SrIn2O4 (Pnma), on the r2SCAN structure; G₀W₀@r2SCAN; calculated minimum direct band gap: 3.92 eV; vs experiment: band gap 3.8 eV (orthorhombic, powder, UV-vis diffuse reflectance)
chalcopyrite CdSnAs2 (I-42d); HSE06; calculated minimum direct band gap: 0.22 eV; vs experiment: band gap 0.26 eV (chalcopyrite, 298 K)
rock-salt KH; HSE06+D3; calculated minimum direct band gap: 4.53 eV
α-CuN$_{3}$, on the r2SCAN structure; TASK; calculated minimum direct band gap: 1.68 eV; vs experiment: band gap 4.17 eV